Calculated properties

Within r2SCAN+D3(BJ), a neutral Se vacancy (site 2 of 4) in InBi4Se7 (P-3m1) (36-atom cell, from the pure elements) is found to have a defect formation enthalpy ΔH$_{f}$ of 1.3 eV. Within optB88-vdW, a neutral Ni vacancy (4-fold site) in IrNi3Ge2 (Pmc21) (24-atom cell) is found to have a density of electronic states g(E) within roughly 0.4 eV on either side of the Fermi level of 0.437 states/eV per atom. N substituting for O (site 5 of 6) in Cd3InGaO6 (R3m) (16.7% N) was studied in MN15-L (remark: doubtful: differences from other cells or methods may come from unequal k-meshes, smearings or other settings), where its largest atomic spin magnetic moment equals 0.772 Bohr magnetons. Within PBEsol, Ge$_{4}$Si (C2/m) is found to have a formation energy per atom of 0.0 eV atom⁻¹. RbBa$_{2}$TaO$_{5}$ (Immm) was studied in MACE-MPA-0 (machine-learned potential), where its G$_{H}$ equals 31.53 GPa, its Hill Young's modulus E$_{H}$ equals 82.38 GPa, its Poisson's ratio ν$_{H}$ in the Hill approximation equals 0.306, its isotropic aggregate V$_{P}$ equals 4.288 km s⁻¹, its transverse wave speed c$_{T}$ in a polycrystalline solid equals 2.266 km s⁻¹ and its Debye temperature (elastic) equals 284.3 K. $\mathrm{Ru_{Ta}}$ in rock-salt TaC (Fm-3m) (substitution level 1/16) was studied in HSE06, where its density of electronic states g(E) within roughly 0.4 eV on either side of the Fermi level equals 0.259 states/eV per atom. Within HSE06, neutral $\mathrm{V_{S}}$ (next to 5 Cd and 1 Zn) in Cd$_{7}$ZnS$_{8}$ (Imm2) (supercell size: 32 atoms) is found to have a theoretical largest eigenvalue gap in the neighborhood of the Fermi level of 0.749 eV and a theoretical E$_{LUMO}$ − E$_{HOMO}$ of 0.749 eV. Within PBEsol, Sr$_{2}$Au$_{2}$Al (100) (Fdd2) (slab thickness = 5.4 Å) is found to have a surface energy per unit area of 0.8 J/m^2. Within HSE06, Sc2ZnAl (P4/mmm) is found to have a density of electronic states g(E) within roughly 0.4 eV on either side of the Fermi level of 0.421 states/eV per atom. $\mathrm{Cu_{Co}}$ (next to 6 Co and 6 Pd) in Co$_{2}$Pd$_{3}$Ni$_{2}$ (R3m) (doped with 25% copper) was studied in PBEsol, where its density of electronic states g(E) within roughly 0.4 eV on either side of the Fermi level equals 1.206 states/eV per atom, its spin polarization near the Fermi level equals -55.61 %, its net magnetic moment of the simulation cell (spin only) equals 9.557 Bohr magnetons and its largest atomic spin magnetic moment equals 1.955 Bohr magnetons. ZrAuAl$_{2}$ (010) (Cmcm) (slab thickness = 15.3 Å) was studied in HSE06, where its density of electronic states g(E) within roughly 0.2 eV on either side of the Fermi level equals 0.456 states/eV per atom. Co substituting for Ni (5-fold site) in La2PtNi3As4 (C222) (1 in 9) was studied in MACE-MPA-0 (machine-learned potential), where its substitution energy equals 0.2 eV. CaSiN$_{2}$ (I-42d) was studied in MS1, where its theoretical VBM–CBM gap equals 4.6 eV. Experiment gives CaSiN2 (orthorhombic, Pbca) an optical gap of 4.16 eV (powder, diffuse reflection spectrum). Within PBEsol, neutral $\mathrm{V_{La}}$ (next to 1 Ge and 5 Se) in La$_{5}$GeSe$_{4}$ (I4/m) (supercell size: 30 atoms) is found to have a density of electronic states g(E) within roughly 0.4 eV on either side of the Fermi level of 0.423 states/eV per atom. Within vdW-DF3-opt2, CaCuSn (10-10) (P-62m) (slab thickness = 12.7 Å) is found to have a theoretical VBM–CBM gap of 0.0 eV. SrPd$_{2}$Al (10-10) (P6$_{3}$/mmc) (slab thickness = 7.5 Å) was studied in r2SCAN, where its theoretical VBM–CBM gap equals 0.0 eV. Within PBEsol, neutral $\mathrm{Vac_{Ta}}$ (site 2 of 2) in Ta$_{4}$VN$_{5}$ (P-6m2) (relative to the pure elements, supercell of 40 atoms) is found to have a defect formation enthalpy ΔH$_{f}$ of 3.9 eV. Within r2SCAN, the (10-10) surface of PdNiCu2 (R-3m) (5.2 Å film) is found to have a theoretical VBM–CBM gap of 0.0 eV. Within r2SCAN, the (010) surface of InBi (Pmmn) (14.1 Å film) (remark: doubtful: it includes the strain energy of another functional's geometry) is found to have a surface energy per unit area of 0.4 J/m^2. Within PET-OMat-S (machine-learned potential), InGa$_{3}$Sc$_{2}$N$_{6}$ (R3) is found to have a C44 of 51.74 GPa, a highest Gamma-point phonon wavenumber of the calculated cell of 635.2 cm^-1, a Poisson's ratio ν$_{H}$ in the Hill approximation of 0.306, an isotropic aggregate V$_{P}$ of 6.606 km s⁻¹, a transverse wave speed c$_{T}$ in a polycrystalline solid of 3.493 km s⁻¹ and a Debye temperature (elastic) of 488.8 K. Neutral $\mathrm{N_{i}}$ in InAl$_{5}$N$_{3}$P$_{3}$ (P3m1) (supercell size: 48 atoms) was studied in LDA, where its density of electronic states g(E) within roughly 0.4 eV on either side of the Fermi level equals 0.133 states/eV per atom. Within MS1, neutral $\mathrm{V_{C}}$ in TiCrC (R3m) (relative to the pure elements, supercell of 36 atoms) (remark: doubtful: it includes the strain energy of another functional's geometry) is found to have a defect formation enthalpy ΔH$_{f}$ of 1.3 eV. Within MS-PBEl, $\mathrm{Au_{Ni}}$ in Mg$_{2}$Ni$_{3}$B (R-3m) (substitution level 1/12) is found to have a density of electronic states g(E) within roughly 0.4 eV on either side of the Fermi level of 0.401 states/eV per atom. Sr$_{2}$Mn$_{2}$SnO$_{8}$ (110) (C2/m) (slab thickness = 10.4 Å) was studied in HSE06, where its surface energy per unit area equals 0.8 J/m^2. La$_{2}$RhBi$_{4}$ (P-4m2) was studied in HSEsol, where its density of electronic states g(E) within roughly 0.4 eV on either side of the Fermi level equals 0.562 states/eV per atom. The (110) surface of Co3Pt5 (P4/mmm) (3.8 Å film) was studied in r2SCAN+SOC, where its magnetic moment equals 1.1 μ_B/atom. A freestanding sheet of TaPtSe$_{3}$Te (Cm) (2-layer slab) was studied in r2SCAN+D3(BJ), where its mean nearest-neighbour (NN) spacing equals 2.543 Å, its separation of the outermost nuclei along the surface normal equals 9.835 Å and its mean spacing of neighbouring layers equals 6.324 Å. Within PBEsol, neutral $\mathrm{V_{In}}$ (site 1 of 3) in a sheet of In$_{7}$GaSe$_{8}$ (relative to the pure elements, supercell of 32 atoms) is found to have a defect formation enthalpy ΔH$_{f}$ of 2.8 eV. A (110) film of Ti4AgZn (about 8 Å thick, with Cu for the outermost Ag) was studied in HSE06, where its theoretical VBM–CBM gap equals 0.0 eV. Pt$_{9}$Pd$_{2}$Au (P4/mmm) was studied in HSE06, where its density of electronic states g(E) within roughly 0.4 eV on either side of the Fermi level equals 1.016 states/eV per atom. A sheet of WMoS2Se2 (P2/m) (1 layer) was studied in vdW-DF2, where its theoretical E$_{g}$^dir equals 1.725 eV. Experiment gives WMoS2Se2 (alloy, P63/mmc) an optical gap of 1.74 eV (nanostructure, UV-Vis absorbance). A neutral Pd-on-Ag antisite in La2Pd3AgP4 (P-4m2) (40-atom cell, from the pure elements) was studied in PET-OMAD-S (machine-learned potential), where its defect formation enthalpy ΔH$_{f}$ equals -1.0 eV.